compound & space group & system & method & result & expt. \\
\hline
Tl2ZrBr6 & R-3 & Pb substituting for Tl, 1 in 8 & rVV10 & substitution energy E_sub 1.18 eV & - \\
HfN₂NbZr & R3m, no. 160 & B replacing N (B_N) (next to 3 Hf and 3 Zr), x_B = 25% & AM05 & electronic density of states near the Fermi level (within about 0.4 eV) 0.487 states/eV per atom & - \\
Ba₂CaO₆Se (110) & Fm3̄m, no. 225 & thickness t = 11.5 Å & HISS+SOC & EA 2.49 eV & - \\
BiSb₅Se₆Te₃ & Cm, no. 8 & - & MACE-MPA-0+D3(BJ) (machine-learned potential) & isotropic shear modulus μ (Hill approximation) 17.01 GPa; VRH-averaged elastic modulus E 44.39 GPa; νH 0.305 & - \\
O₈TiV₃ & P1, no. 1 & Fe replacing vanadium (Fe_V) (site 1 of 3), 1 of 9 replaced & DFT-HSE06 & electronic density of states near the Fermi level (within about 0.4 eV) 0.000 states/eV per atom; net spin magnetisation per cell 12 Bohr magnetons; max. atomic spin moment ms 4.085 Bohr magnetons & - \\
CoO₆Sr₂Te & P2₁/c, no. 14 & Ni replacing Co (Ni_Co), 1 of 4 replaced & DFT-HSE06 & theoretical maximum gap around the Fermi energy 3.018 eV; theoretical energy gap between occupied and unoccupied states 3.018 eV; net spin magnetisation per cell 11 Bohr magnetons; max. atomic spin moment ms 2.698 Bohr magnetons & - \\
Fr₂PdSe₂ & Immm, no. 71 & neutral Pd self-interstitial (Pdᵢ), 40-atom supercell & DFT-HSE06 & maximum host-atom displacement 0.822 Å & - \\
CdCl₆Sn & R3̄, no. 148 & - & DFT (LDA) & theoretical Eg^dir 1.699 eV & - \\
Co₂HfP₂ (112̄0) & P3̄m1, no. 164 & thickness t = 12.7 Å & r2SCAN+rVV10 & electronic density of states near the Fermi level (within about 0.2 eV) 0.784 states/eV per atom & - \\
rock-salt cerium monoantimonide & - & - & LDA (VWN) & electronic density of states near the Fermi level (within about 0.2 eV) 5.440 states/eV per atom; average electron speed at the Fermi level 0.500 10⁵ m/s; spin polarization near EF 88.04 %; max. atomic spin moment ms 0.712 Bohr magnetons & ordered moment = 2.06 μB (for Ce) \\
Cs2AuMnBr6 & I4/mmm & (100) surface, 7.7 Å film & PBEsol+DMFT & max. long-lived d moment (PM state) 4.263 Bohr magnetons; instantaneous d-shell moment (maximum over sites) 4.346 Bohr magnetons & - \\
Mo₇Ti & P2/m, no. 10 & neutral vacancy on the Mo sublattice (V_Mo) (site 2 of 4), 32-atom supercell & DFT-PBEsol & electronic density of states near the Fermi level (within about 0.4 eV) 0.724 states/eV per atom & - \\